DFT results

| formula | space group | case | theory | volume [Å³/atom] | experiment |
|---|---|---|---|---|---|
| Cr2OSeI2 | #25 | - | r2SCAN+rVV10 | 24.4 | - |
| NiCu2Al | R-3m | +2.25% uniaxial strain along [0001] | MACE-MPA-0 (machine-learned potential) | 12.6 | - |
| GaAlAsP | #8 | uniaxial strain ε = +1.5% along [100] | DFT-PBEsol | 21.6 | - |
| AgCu3InBi | P-6m2 | - | PET-OMat-S (machine-learned potential) | 18.5 | - |
| In3O4Cl | #123 | - | MACE-MPA-0 (machine-learned potential) | 15.5 | - |
| ilmenite-type zinc metagermanate | - | uniaxial strain ε = +1% along [1-100] | DFT-PBE | 10.4 | - |
| cubic BTO | - | uniaxial strain ε = -0.5% along [110] | PW91+U | 13.3 | unstrained BaTiO3 (Pm-3m): volume 13.61 Å³/atom (diffraction) |
| intermetallic TiSn | #194 | - | MACE-MPA-0 (machine-learned potential) | 26.5 | - |
| Ni2AsO5 | #141 | - | PBE+U | 11.9 | - |
| Si5C3Ge2 | #44 | - | DFT (LDA) | 13.0 | - |
| Heusler TiCo2Sn | - | - | DFT-PBE | 14.1 | volume 13.91 Å³/atom (diffraction) |
| WSTe | R3m | - | r2SCAN+rVV10 | 21.3 | - |
| nickel germanide | #194 | - | DFT (LDA) | 13.2 | NiGe (Pnma): volume 13.40 Å³/atom (diffraction) |
| SnF4 | I4/mmm | -1.6% biaxial strain in the (001) plane | rev-vdW-DF2 | 12.9 | unstrained SnF4 (I4/mmm): volume 13.01 Å³/atom (diffraction) |
| WSSe | #164 | uniaxial strain ε = +1% along [11-20] | GFN1-xTB (tight binding) | 18.1 | - |
| intermetallic TiNi4Al | #216 | - | DFT (r2SCAN) | 11.9 | - |
| potassium copper iron fluoride K2CuFeF6 | #123 | - | DFT-PBE | 14.6 | - |
| indium gallium oxide InGaO3 | #161 | - | DFT-PBEsol | 11.1 | InGaO3 (P63/mmc): volume 11.42 Å³/atom (diffraction) |
| cubic cadmium telluride | - | (001) in-plane biaxial strain of +1.5% | PBEsol+D3 | 33.1 | unstrained CdTe (F-43m): volume 34.01 Å³/atom (diffraction) |
| In2PAs | #115 | under 0.5 GPa pressure | PET-OMAD-S (machine-learned potential) | 26.6 | - |
| GeSiO4 | #150 | (0001) in-plane biaxial strain of -1% | DFT (r2SCAN) | 16.4 | - |
| B2 potassium bromide | - | under 8 GPa pressure | DFT (LDA) | 23.0 | KBr (Fm-3m) at ambient pressure: volume 35.94 Å³/atom (diffraction) |
| cesium copper oxide CsCuO | #63 | - | DFT (LDA) | 23.5 | volume 25.60 Å³/atom (diffraction) |
| titanium molybdenum nitride TiMoN2 | #187 | - | DFT-PBE | 9.8 | - |